Simulation summary

Mg3Hf3Cu3Zn2In in Imm2, #44 was studied in DFT-PBEsol, where its bulk modulus equals 101 GPa.
Cd4SrO5 in I4/m was studied in DFT-PBEsol, where its bulk modulus equals 129 GPa.
Within PET-MAD-S 1.6 (machine-learned potential), Na2LiVS2Se2 in P2, #3 is found to have a bulk modulus of 9 GPa.
rock-salt RbI in Fm-3m was studied in DFT-PBEsol, where its bulk modulus equals 11 GPa. In experiments on RbI (Fm-3m), the bulk modulus is 10.6 GPa (rocksalt, 293 K).
Within MACE-MPA-0 (machine-learned potential), GdLuCo2Si2 in Imma, #74 is found to have a bulk modulus of 109 GPa.
MgRh2NiC in P4/mmm, #123 was studied in MACE-MPA-0 (machine-learned potential), where its bulk modulus equals 170 GPa.
beta-PtO2 in Pnnm, #58 was studied in PET-OMAD-S (machine-learned potential), where its bulk modulus equals 219 GPa. Experimentally, PtO2 (Pa-3) has a bulk modulus of 314 GPa.
Within DFT-HSE06, ScHgGaAl in Pmmm, #47 is found to have a bulk modulus of 84 GPa.
RbCsZn2AsP in C2/m, #12 was studied in DFT-PBEsol, where its bulk modulus equals 36 GPa.
Within MACE-MPA-0 (machine-learned potential), Ca3Al4Ga2 in P-62m, #189 is found to have a bulk modulus of 48 GPa.
TiAlNb2O8 in C222, #21 was studied in MACE-MPA-0 (machine-learned potential), where its bulk modulus equals 158 GPa.
Within DFT-PBEsol, TaTiSi2P2 in P4mm, #99 is found to have a bulk modulus of 168 GPa.
Ge3SnS2Se2 in Cmmm was studied in PET-MAD-S 1.6 (machine-learned potential), where its bulk modulus equals 56 GPa.
Within DFT-PBEsol, Sc6CoIr3Sn2 in I4mm, #107 is found to have a bulk modulus of 108 GPa.
La2Fe2Al2C in C2/m, #12 was studied in DFT-HSE06, where its bulk modulus equals 74 GPa.
GaAlBSbP2 in C2 was studied in MACE-MPA-0 (machine-learned potential), where its bulk modulus equals 75 GPa.